We ran PBE+D3(BJ) on HfSnSe4 (Cm) and found that its lattice constant a is 6.535 Å, its lattice constant b is 3.777 Å, its lattice constant c is 12.29 Å, its density is 6.711 g/cm³, its mean distance to the nearest neighbour is 2.695 Å and its mean distance from Se to its 3 nearest neighbours is 2.696 Å.

When magnesium at the copper position in Ca1 Cu1 P1 (P6$_{3}$/mmc, #194) (1 in 8) is calculated with PBE, the lattice constant a is 4.071 Å, the lattice constant c is 8.052 Å, the mean distance from the doped site to its 3 nearest neighbours is 2.435 Å and the change in volume per atom is 2.582 %.

When C1 Ge1 Si1 (P3m1, #156) is calculated with PBEsol, the lattice constant a is 3.304 Å and the lattice constant c is 8.744 Å.

When YAlO$_{3}$ (yttrium orthoaluminate) (Imma, #74) is calculated with PBEsol, the lattice constant a is 5.197 Å, the lattice constant b is 7.416 Å and the lattice constant c is 5.240 Å.

We ran PBEsol on ferroelectric lithium tantalate and found that its lattice constant a is 5.144 Å, its lattice constant c is 13.78 Å, its density is 7.442 g/cm³, its mean distance to the nearest neighbour is 1.945 Å and its shortest distance between two atoms is 1.922 Å. As measured, it has a = 5.154, c = 13.781 Å (298 K, melt Ta/Li ratio 0.95) and a density of 7450 kg/m³ (single crystal, trigonal 3m).

When SbSeI (Pnma) is calculated with PBE+D3(BJ), the lattice constant a is 8.619 Å, the lattice constant b is 4.110 Å, the lattice constant c is 10.41 Å, the density is 5.903 g/cm³, the mean distance to the nearest neighbour is 2.819 Å and the mean distance from Se to its 3 nearest neighbours is 2.751 Å. As measured, it has a = 8.708, b = 4.131, c = 10.422 Å (on the paper's own axes) and a density of 5.8 g/cm³ (single crystal).

We ran PBEsol on P substituting for O (next to 1 Cd, 2 Mg and 1 Zn) in MgCdZn2O4 (Pm) (1 in 16) and found that its lattice constant a is 5.905 Å, its lattice constant b is 3.363 Å, its lattice constant c is 5.524 Å, its mean distance from the doped site to its 4 nearest neighbours is 2.422 Å and its change in volume per atom is 2.262 %.

When shcherbinaite (vanadium(V) oxide) is calculated with PBEsol, the lattice constant a is 3.543 Å, the lattice constant b is 11.59 Å, the lattice constant c is 4.260 Å, the density is 3.454 g/cm³, the mean distance to the nearest neighbour is 1.696 Å and the shortest distance between two atoms is 1.590 Å. In the lab, it shows a = 11.51, c = 4.37 Å (single crystal, on the paper's own axes) and a density of 3.4 g/cm³ (given as relative density).